K2NiF4-type Sr2RuO4, -2.4% isotropic strain within the (001) plane / DFT-PBE / density of states within about 0.2 eV of the Fermi level 0.423 states/eV per atom / mean in-plane stress, positive in tension -8.957 GPa
CuGaS2 (space group #166), -1.5% isotropic strain within the (0001) plane / DFT-r2SCAN / volume 15.3 Å³ per atom; vs experiment: unstrained CuGaS2 (I-42d): volume = 18.75 Å³/atom (diffraction)
CoPd2Ni (space group Cm) / DFT-PBE / density of states within about 0.2 eV of the Fermi level 1.237 states/eV per atom / mean Fermi velocity 2.511 10⁵ m/s / spin polarisation near the Fermi level -77.18 % / largest spin moment on one atom 1.977 μB
Ga4PN3 (space group P-43m), at 10 GPa / GFN1-xTB (tight binding) (remark: without LO-TO splitting) / highest zone-center phonon 465 cm⁻¹
diamond-cubic Ge / rev-vdW-DF2 / bulk modulus 57 GPa; vs experiment: bulk modulus = 77 GPa (diamond structure, single crystal)
TiPtSiGe (space group #26), +1.5% isotropic strain within the (001) plane / DFT-r2SCAN / longest distance from Pt to its first shell of neighbours 2.635 Å / strain normal to the (001) plane -1.676 %
PdNi2 (space group Immm), +1.5% uniaxial strain along [001] / DFT-PBE / magnetic moment 0.60 μB per atom
WMo5C6 (space group #38) / DFT-PBE (remark: doubtful: it includes the strain energy of another functional's geometry) / formation energy -0.21 eV per atom
InGaAsSb (space group #160), +3.6% isotropic strain within the (0001) plane / PBE+D3(BJ) / volume 30.4 Å³ per atom
AsNbO4 (space group P-1) / DFT-r2SCAN / hole mass (harmonic mean over directions) 1.985 m_e
beta-quartz GeO2 (space group #180) / HSE06@PBE / calculated band gap 4.86 eV; vs experiment: GeO2 (rutile, P42/mnm): band gap = 4.68 eV
Ag2HgGeS4 (space group #82) / PBE+D3(BJ) / volume 23.1 Å³ per atom
stannite Cu2HgGeS4 (space group #121) / DFT-PBEsol / calculated band gap 0.00 eV; vs experiment: Cu2HgGeS4 (high-temperature orthorhombic, Pmn21): band gap = 1.6 eV
CdTe (space group #225), lattice fixed to that of MnTe / DFT-PBE / mean Fermi velocity 6.697 10⁵ m/s / shear modulus (Hill average) 30.95 GPa / Young's modulus (Hill average) 84.80 GPa / elastic constant C11 209.6 GPa / elastic constant C12 58.21 GPa / elastic constant C44 15.28 GPa; vs experiment: unstrained CdTe (F-43m): shear modulus = 13.9 GPa (polycrystal); unstrained CdTe (zincblende, F-43m): Young's modulus = 37 GPa
Cs2PtC2 (space group #164), ε_biax = -2.25% in the (10-10) plane, all other strains zero / DFT-r2SCAN / mean distance to the nearest neighbour 2.199 Å / shortest distance from C to its first shell of neighbours 1.258 Å / longest distance from C to its first shell of neighbours 1.258 Å
Pb2ZrSnO6 (space group #225) / MACE-MPA-0 (machine-learned potential) (remark: without LO-TO splitting) / highest zone-center phonon 757 cm⁻¹
LaTi2BiO6 (space group #155) / DFT-r2SCAN / density of states within about 0.2 eV of the Fermi level 0.402 states/eV per atom
KNaH4N2 (space group Pm), at 4.5 GPa / PET-OMat-S (machine-learned potential) / volume 10.2 Å³ per atom
Sr2TiSnO6 (space group P4/mbm) / SevenNet-l3i5 (machine-learned potential) / energy relative to the I4/m order -2.272 meV/atom
Cu3Sn (space group P63/mmc) / DFT-PBEsol / volume 13.9 Å³ per atom; vs experiment: Cu3Sn (Cmcm): volume = 14.29 Å³/atom (293 K, diffraction)
cubic perovskite PbZrO3 / TPSS / formation energy -2.50 eV per atom
In7AlP8 (space group #111) / DFT-PBEsol / hole mass (harmonic mean over directions) 0.152 m_e
SrPbTi2O6 (space group P4/mmm), -3% uniaxial strain along [001], other dimensions held / DFT-PBE / mean distance to the nearest neighbour 2.106 Å / shortest distance from Pb to its first shell of neighbours 2.781 Å / longest distance from Pb to its first shell of neighbours 2.794 Å
Cd4Hg2SeTe5 (space group #156) / DFT-PBEsol / lattice constant a 4.553 Å / lattice constant c 22.29 Å / density 6.506 g/cm³ / mean distance to the nearest neighbour 2.773 Å / shortest distance from Se to its first shell of neighbours 2.671 Å / longest distance from Se to its first shell of neighbours 2.718 Å
YScSi2O7 (space group #5), -0.8% isotropic strain within the (100) plane / HSEsol / calculated smallest direct gap 6.689 eV
K2TaNbO6 (space group R3m), -0.75% biaxial strain in the (0001) plane / DFT-PBEsol / calculated band gap 2.14 eV; vs experiment: unstrained KTa0.5Nb0.5O3 (alloy): band gap = 3.6 eV
Rb5AgSe3 (space group #189) / PET-OMat-S (machine-learned potential) / elastic constant C11 21.01 GPa / elastic constant C12 18.23 GPa / elastic constant C13 0.50 GPa / elastic constant C33 18.43 GPa / elastic constant C44 -1.70 GPa
PdAg3 (space group #187) / DFT-PBEsol / volume 16.0 Å³ per atom
2H-AuAlO2 (space group #194), +1% isotropic strain within the (0001) plane / SevenNet-0 (machine-learned potential) / volume 11.7 Å³ per atom
KLaSn2Se6 (space group #123), lattice fixed to that of KLaSn2S6 / PW91 / calculated band gap 0.00 eV
Al4P2AsBi (space group #25), P = 1.5 GPa / DFT-PBE / lattice constant a 4.045 Å / lattice constant b 8.113 Å / lattice constant c 5.742 Å / density 3.998 g/cm³ / mean distance to the nearest neighbour 2.447 Å / mean distance from the Bi site to its 4 nearest neighbours 2.670 Å
GaAlN2 (space group C2/m) / DFT-PBEsol / volume 8.9 Å³ per atom